Simulation summary

Sc3As2S [Immm], (010) surface, 5.3 Å film by MS-PBEl => calculated band gap E_g 0.0 eV
Cr3Mn5W4Ge2Si2 [Fmm2, no. 42] by DFT-r2SCAN => calculated band gap E_g 0.0 eV
Al3Cu12Ge [Im-3m, no. 229] by WC => calculated band gap E_g 0.0 eV
B3N2P [I-4m2, no. 119], (100) slab, 5.5 Å film by HISS => calculated band gap E_g 1.5 eV
Al2Co2RhRuTa2 [P-4m2, no. 115] by DFT-r2SCAN => calculated band gap E_g 0.0 eV
V2O3 [C2/m, no. 12] by DFT-HSE06 => calculated band gap E_g 0.0 eV; vs experiment: V2O3 (monoclinic, antiferromagnetic insulator, C2/c): band gap 0.75 eV (single crystal, optical conductivity)
Ga2PSb [C2/m, no. 12], (010) slab, 5.5 Å film by DFT-PBEsol => calculated band gap E_g 0.0 eV
Mn2KRbCl6 [Cmmm, no. 65] by DFT (LDA) => calculated band gap E_g 0.6 eV
Fe5TaTi4 [P4/mmm, no. 123], (110) slab, 6.2 Å film by DFT-r2SCAN (remark: doubtful) => calculated band gap E_g 0.0 eV
CoFe4 [Fmmm, no. 69], (010) slab, 7.9 Å film by DFT-r2SCAN => calculated band gap E_g 0.0 eV
Ti3Nb2Ru5 [P2/m], (110) surface, 11.2 Å film by HISS => calculated band gap E_g 0.0 eV
In4Pd2YLa [Amm2, no. 38] by DFT-HSE06 => calculated band gap E_g 0.0 eV
Zn2HgMgTe2Se2 [C2, no. 5] by evGW0@r2SCAN => calculated band gap E_g 2.0 eV
YbB12 [Fm-3m, no. 225], (001) slab, 3.7 Å film by DFT-r2SCAN => calculated band gap E_g 0.0 eV; vs experiment: bulk YbB12 (cubic UB12-type, Fm-3m): band gap 0.01 eV (high-resolution photoemission spectroscopy)
Zn3Sr2Ba2F14 [P3, no. 143] by DFT (LDA) => calculated band gap E_g 5.0 eV
Pb2CdS3 [Imm2], (100) surface, 8.4 Å film by HISS => calculated band gap E_g 2.2 eV